Computed values

PS (space group P-3m1, No. 164)
functional: DFT-LDA
remark: doubtful: it relaxed to a cell whose proportions differ from the given one's by over 8%
volume: 16.8 Å³/atom
observed: PS (C2/c): volume = 23.57 Å³/atom (diffraction)

ZnBe3Te3S (space group R3m, No. 160), Cm site ordering, fraction of unlike pairs = 50%
functional: GGA-PBEsol
calculated band gap: 1.69 eV

Co4RuNb (space group F-43m, No. 216)
functional: GGA-PBEsol
lattice constant a: 6.581 Å
density: 10.02 g/cm³
mean distance to the nearest neighbour: 2.454 Å
shortest distance from Co to its first shell of neighbours: 2.317 Å
longest distance from Co to its first shell of neighbours: 2.337 Å

Al3Co2W3 (space group P-62m, No. 189), using the Ti3Co2Al3 cell parameters
functional: GGA-PBEsol
bulk modulus: 200 GPa

Al5Ni4Ta (space group P4/mmm, No. 123)
functional: r²SCAN
volume: 12.7 Å³/atom

Fe6CoSi7 (space group P4/mmm)
functional: GGA-PBEsol
transverse speed of sound in a polycrystal: 3.949 km/s
elastic Debye temperature: 606.2 K

Zn2Cd5Se2Te5 (space group R3m, No. 160)
functional: SevenNet-0 (machine-learned potential)
remark: without LO-TO splitting
highest zone-center phonon: 176 cm-1

β-CrPO4, ferromagnetic (001) planes stacked antiferromagnetically
functional: GGA-PBEsol
largest spin moment on one atom: 2.746 μB
energy relative to the ferromagnetic start: -29.17 meV per Cr atom
observed: CrPO4 (Cmcm): ordered moment = 2.55 μB (for Cr, 5 K, powder neutron diffraction)

Si3N (space group Cmmm, No. 65)
functional: rev-vdW-DF2
calculated band gap: 0.00 eV

Ni4Pt2FeMn (space group Pmm2, No. 25), under biaxial strain of +1.6% in the (001) plane
functional: GGA-PBEsol
longest distance from Ni to its first shell of neighbours: 2.660 Å
strain normal to the (001) plane: -1.874 %

MnCo2Ge (space group Fm-3m), +1.6% biaxial strain in the (001) plane
functional: HSE
magnetic moment: 1.34 μB/atom
observed: unstrained MnCo2Ge (L21, Fm-3m): saturation moment per atom = 1.28 μB (spontaneous magnetisation at 4.2 or 5 K)

TiTa15 (space group Pm-3m)
functional: HSE
density of states within about 0.4 eV of the Fermi level: 1.124 states/eV per atom